First-principles data

DFT-PBEsol gives AlInNSb [P3m1] a formation energy per atom of 0.0 eV per atom.

DFT (LDA) gives wurtzite AlAs [P63mc] (-1.5% biaxial strain in the (0001) plane) a strain energy of 5.580 meV per atom and a mean in-plane stress (negative in compression) of -2.627 GPa.

DFT (LDA) gives δ′-Al₃Li [Pm3̄m] a DOS within ~0.2 eV of E_F of 0.320 states/eV per atom and a mean Fermi speed of 11.65 10⁵ m/s.

r2SCAN+D3(BJ) predicts that H₂O₃Si₂ [R3̄] (under uniaxial strain of +1.2% in the [0001] direction) has a mean atomic volume of 12 Å3/atom. In the lab, unstrained H2O3Si2 (R-3) shows a volume of 12.79 Å³/atom (100 K, diffraction).

DFT (LDA) predicts that ScIn3O6 [R3] (+1% uniaxial strain along [11-20]) has a mean atomic volume of 12 Å3/atom.

DFT-PBEsol predicts that C₃Ge₃Si₅Zr [Pm] has a DOS within ~0.4 eV of E_F of 0.310 states/eV per atom.

DFT-r2SCAN gives Ag2HfWS6 [R3] (remark: doubtful: it includes the strain energy of another functional's geometry) a formation energy per atom of -0.6 eV per atom.

DFT-PBEsol gives InNbO4 [Cmmm] (+2% biaxial strain in the (001) plane, other dimensions held) an average nearest-neighbor distance of 2.023 angstrom, a shortest Nb–neighbor distance in the first coordination shell of 1.984 angstrom and a largest Nb–ligand distance in the first coordination shell of 2.019 angstrom.

PET-OMat-S+D3(BJ) (machine-learned potential) predicts that pyrite-type MgTe₂ (under biaxial strain of -1.5% in the (111) plane) has a lowest Γ-point phonon frequency excluding acoustic modes (imaginary reported as negative) of 57.42 1/cm.

WC predicts that Sb₂Zn₃ [Pn3̄m] (3 GPa) (remark: doubtful) has a DOS within ~0.2 eV of E_F of 0.272 states/eV per atom.

DFT (LDA) gives NiSi [Pmmn] (+1.2% uniaxial strain along [010]) a mean atomic volume of 11 Å3/atom. When unstrained NiSi (Pnma) is measured, the volume is 12.10 Å³/atom (diffraction).

rev-vdW-DF2 gives MoSSe [P6̄m2] (under uniaxial strain of +1% in the [112̄0] direction) an avg. transverse strain ε_T of -0.191 %.

PET-MAD-S 1.6+D3(BJ) (machine-learned potential) gives Ba₂O₆SnTi [P4/mmm] (4 GPa) a mean atomic volume of 13 Å3/atom.

DFT-PBE predicts that MgO₆Si₂Zn [C2/c] has a computed direct band gap of 4.327 eV.

DFT-PBE gives Ni8PI [P-4] a formation energy per atom of 0.1 eV per atom.

DFT-PBE gives K₂LaScTe₄ [C2/m] a formation energy per atom of -1.4 eV per atom.